Computed values

At the DFT (LDA) level, rock-salt silver(I) bromide (at 1 GPa) shows a calculated E_g of 0.38 eV. In the lab, AgBr (Fm-3m) at ambient pressure shows a band gap of 2.5 eV (powder, UV-vis diffuse reflectance).

At the TPSS level, a freestanding sheet of Hf3Se5S (+2.4% biaxial strain in its plane) shows a calculated E_g of 1.07 eV.

According to rev-vdW-DF2, orthorhombic CuGaO2 (copper gallium oxide) (Cmc21, No. 36) (+1.5% biaxial strain in the (010) plane) has an a-axis lattice constant of 3.250 Å, a unit-cell parameter b of 5.764 Å, a c lattice constant of 10.15 Å, a volumetric mass density of 5.776 g/cm³, a nearest-neighbor distance averaged over all atoms of 1.894 Å and a minimum distance from O to its nearest neighbors of 1.841 Å. In experiments on unstrained CuGaO2 (R-3m), the density is 6.034 g/cm³ (X-ray).

At the DFT-PBEsol level, 2H-aluminium phosphide shows a bulk modulus B_0 of 87 GPa. In the lab, AlP (F-43m) shows a bulk modulus of 95 GPa.

According to DFT (r2SCAN), cubic Sc3TiN4 (Pm-3m, No. 221) (+2% uniaxial strain along [111]) has a volume of 11.0 Å³/atom.

At the PET-OMat-S (machine-learned potential) level, Na2BiNbO6 (R-3) (at 2 GPa) shows a volume of 12.9 Å³/atom.

According to LDA (VWN), cubic TaCo (Pm-3m, No. 221) has an electronic DOS in a window of about ±0.4 eV centered on the Fermi energy of 1.351 states/eV per atom and a largest local spin magnetic moment μ_spin of 0.609 Bohr magnetons.

According to EAM (force field), monoclinic FeCo2Ni3 (C2/m, No. 12) (at 5 GPa) has a volume of 10.8 Å³/atom.

According to DFT-PBEsol, tetragonal InVO4 (indium vanadate) (I41/a, No. 88) (on the lattice of YVO4) has a lowest zone-centre optic mode frequency (negative when imaginary) of 105.0 cm⁻¹, a mean high-frequency relative permittivity of 6.017 and a zero-frequency electronic refractive index (directional average) of 2.453.

According to DFT-PBEsol, orthorhombic SiO2 (silicon dioxide) (Fddd, No. 70) (+0.5% biaxial strain in the (001) plane) has a mean high-frequency relative permittivity of 2.370 and a zero-frequency electronic refractive index (directional average) of 1.539. Experimentally, unstrained SiO2 (quartz) has a refractive index of 1.544 (white light). Experimentally, unstrained SiO2 (α-quartz, P3121) has an electronic permittivity of 2.4.

At the PBEsol0 level, zinc-blende indium(III) arsenide shows a calculated direct gap E_g,dir of 0.704 eV. When it is measured, the band gap is 0.36 eV (cubic, 300 K).

At the MACE-MPA-0+D3(BJ) (machine-learned potential) level, CdCl2 (R-3m) (+3% shear strain between [1-100] and [0001]) shows a lowest zone-centre optic mode frequency (negative when imaginary) of 118.4 cm⁻¹.

According to HSE06@PBE, W4S3Se5 (P3m1) (+2% biaxial strain in the (0001) plane, other dimensions held) has a calculated E_g of 0.78 eV.

At the SevenNet-0 (machine-learned potential) level, tetragonal Na2TaNbO6 (P4/mmm, No. 123) shows a volume of 12.8 Å³/atom.

According to DFT (r2SCAN), BaCaTi2O6 (Amm2) has a hole effective mass m_h* harmonically averaged over directions of 1.290 m_e.

At the DFT (LDA) level, tetragonal Ge2CO2 (I-4m2, No. 119) (+0.5% biaxial strain in the (001) plane) shows a volume of 11.4 Å³/atom.

According to DFT-PBE, trigonal InGa2As3 (P3m1, No. 156) (remark: doubtful: it includes the strain energy of another functional's geometry) has a ΔE_f of -0.27 eV atom⁻¹.

According to DFT-PBEsol, trigonal TiW2AlCo8 (P3m1, No. 156) has a volumetric mass density of 10.84 g/cm³, a nearest-neighbor distance averaged over all atoms of 2.414 Å, an a-axis lattice constant of 4.638 Å, a c lattice constant of 7.516 Å and a W-site bond length averaged over the 16 nearest neighbours of 2.737 Å.

At the PET-OMat-S (machine-learned potential) level, trigonal TiSi3C4 (P3m1, No. 156) shows a lowest zone-centre optic mode frequency (negative when imaginary) of 124.9 cm⁻¹.

At the HSE06@PBE level, SrAlGeH (P3m1) shows a calculated E_g of 1.22 eV.

At the HSE06@PBE level, monoclinic InZnSiN3 (Cc, No. 9) (+2.4% biaxial strain in the (001) plane) shows a calculated direct gap E_g,dir of 3.028 eV.

According to DFT-PBE, orthorhombic In6AlBN2P6 (Imm2, No. 44) (+2.25% uniaxial strain along [010]) has a volume of 21.1 Å³/atom.

At the DFT-PBE level, a freestanding sheet of CaH2O2 (+3% biaxial strain in its plane) shows a thickness between the outermost atoms of 4.143 Å, a minimum distance from Ca to its nearest neighbors of 2.423 Å and a distance from calcium to the furthest atom in its first coordination sphere of 2.423 Å.

At the MACE-MPA-0 (machine-learned potential) level, Sr2RuPbO6 (I4/m) shows a lowest zone-centre optic mode frequency (negative when imaginary) of -110.5 cm⁻¹.

According to vdW-DF-cx, cubic cesium tin tribromide has a Hill-averaged Poisson ratio of 0.303, an aggregate compressional wave velocity V_P of 2.937 km s⁻¹, a transverse acoustic velocity v_T in polycrystalline form of 1.561 km s⁻¹ and a θ_D from elastic constants of 152.0 K.

According to WC, trigonal Sn3SSeTe (P3m1, No. 156) (on the lattice of Ge3SSeTe) has a calculated E_g of 0.00 eV.

According to DFT-PBE, tetragonal CoNiSi4 (P4/mmm, No. 123) has a lowest zone-centre optic mode frequency (negative when imaginary) of 172.1 cm⁻¹.

According to DFT-PBEsol, tetragonal Fe2PtNi (P4mm, No. 99) has a magnetization M of 1.60 μ_B/atom.

According to PBE+D3(BJ), 3C-silicon carbide has an energy relative to the P63mc (form 1) phase of 0.28 meV/atom.

At the PET-OMat-S (machine-learned potential) level, trigonal HfZr2VS8 (P3m1, No. 156) (remark: doubtful: it includes the strain energy of another functional's geometry) shows a ΔE_f of -1.33 eV atom⁻¹.

At the DFT-PBEsol level, trigonal MoWAl2N4 (P3m1, No. 156) (+0.75% uniaxial strain along [0001]) shows an a-axis lattice constant of 2.970 Å, a c lattice constant of 23.17 Å, a volumetric mass density of 7.312 g/cm³, a nearest-neighbor distance averaged over all atoms of 1.902 Å, a minimum distance from Al to its nearest neighbors of 1.841 Å and a distance from aluminum to the furthest atom in its first coordination sphere of 1.896 Å.

According to DFT (r2SCAN), L12 Pt3Pb has an electronic DOS in a window of about ±0.2 eV centered on the Fermi energy of 0.259 states/eV per atom and a Fermi-surface average of v_F of 3.046 10⁵ m/s.